Simulation summary

| Formula | Space group | expt. | Method | Result |
|---|---|---|---|---|
| Zn2Te3O8 | C2/c | - | PBE0 | calculated lowest direct bandgap 5.57 eV; theoretical density 5.42 g cm⁻³; E_hull (compound itself excluded from the hull) -11 meV atom⁻¹ |
| Bi2 Pb2 Se5 | P-3m1 | - | HSE | calculated lowest direct bandgap 0.81 eV |
| Br1 Cl1 Cs1 Li1 | P4/nmm | - | HSE | calculated lowest direct bandgap 6.23 eV; calculated E_gap with SO coupling 6.04 eV |
| wurtzite-stannite Cu2CdGeS4 | Pmn21 | band gap 2.05 eV (orthorhombic) | r²SCAN | calculated lowest direct bandgap 0.79 eV |
| Ba2 O18 Ru7 | P-1 | - | HSE | calculated lowest direct bandgap 1.19 eV |
| ferroelectric lithium niobate | R3c | smallest direct gap 3.9 eV (single crystal, 298 K, direct transition), optical gap 3.79 eV | HSE | calculated lowest direct bandgap 5.10 eV; calculated E_gap with SO coupling 4.98 eV |
| MgAl2S4 (magnesium thioaluminate) | Cccm | MgAl2S4 (Pnma): band gap 4.14 eV (single crystal, 300 K, optical energy gap) | HSE | calculated lowest direct bandgap 3.55 eV |
| Ca6ThO8 | Fm-3m | - | HSE | calculated lowest direct bandgap 5.30 eV; calculated E_gap with SO coupling 4.81 eV |
| Ca2 O3 Sr1 | P-3m1 | - | HSE | calculated lowest direct bandgap 5.32 eV; theoretical density 4.02 g cm⁻³; E_hull (compound itself excluded from the hull) 24 meV atom⁻¹ |
| CuPt-ordered GaAs0.5P0.5 | - | GaAs0.5P0.5 (alloy, F-43m): smallest direct gap 2.04 eV (polycrystal, 1e+17 carriers per cm³, 300 K, electroreflectance) | HSE | calculated lowest direct bandgap 1.86 eV |
| kesterite copper zinc germanium sulfide | - | band gap 2.25 eV (single crystal, spectroscopic ellipsometry at room temperature); Cu2ZnGeS4 (tetragonal): density 4.3561 g/cm³ (calculated from X-ray cell) | HSE | calculated lowest direct bandgap 2.00 eV; theoretical density 4.31 g cm⁻³; E_hull (compound itself excluded from the hull) -19 meV atom⁻¹ |
| Ga2C4As2N2H16S7 | C2/c | - | HSE | calculated lowest direct bandgap 3.80 eV |
| ordered ZnTe0.8Se0.2 | I-4 | - | HSE | calculated lowest direct bandgap 2.29 eV |
| ordered Sn0.75Si0.25O2 | P3221 | - | HSE | calculated lowest direct bandgap 3.90 eV |
| Mg1 Mo2 O4 | F-43m | - | HSE | calculated lowest direct bandgap 2.84 eV; calculated E_gap with SO coupling 2.55 eV; theoretical density 6.05 g cm⁻³; E_hull (compound itself excluded from the hull) 126 meV atom⁻¹ |
| CdGa4O7 | C2/c | - | HSE | calculated lowest direct bandgap 3.78 eV; calculated E_gap with SO coupling 3.78 eV; theoretical density 5.23 g cm⁻³; E_hull (compound itself excluded from the hull) -10 meV atom⁻¹ |
| Ag1 P1 Rb1 S3 | C2/m | - | HSE | calculated lowest direct bandgap 2.86 eV; calculated E_gap with SO coupling 2.82 eV |
| Cl1 O2 Sb1 Zn1 | P21/m | - | HSE | calculated lowest direct bandgap 4.26 eV |
| Al1 In1 Te4 Zn1 | I-4 | - | HSE | calculated lowest direct bandgap 2.19 eV |
| O9 Ta2 Zn4 | P-3c1 | - | HSE | calculated lowest direct bandgap 4.90 eV; calculated E_gap with SO coupling 4.80 eV; theoretical density 7.73 g cm⁻³; E_hull (compound itself excluded from the hull) 49 meV atom⁻¹ |
| AlSe (aluminum monoselenide) | R-3m | - | HSE06+D3 | calculated lowest direct bandgap 2.93 eV; theoretical density 3.67 g cm⁻³; E_hull (compound itself excluded from the hull) 46 meV atom⁻¹ |
| CuCdAuSiSe4 | I-4 | - | HSE | calculated lowest direct bandgap 0.99 eV |
| Bi2 Cl1 La1 O4 | P4/mmm | Bi2 Cl1 La1 O4 (P21/c): band gap 2.79 eV (powder, optical absorption edge) | HSE | calculated lowest direct bandgap 2.70 eV |
| Pb3(BO3)2 | C2/m | - | HSE | calculated lowest direct bandgap 3.95 eV |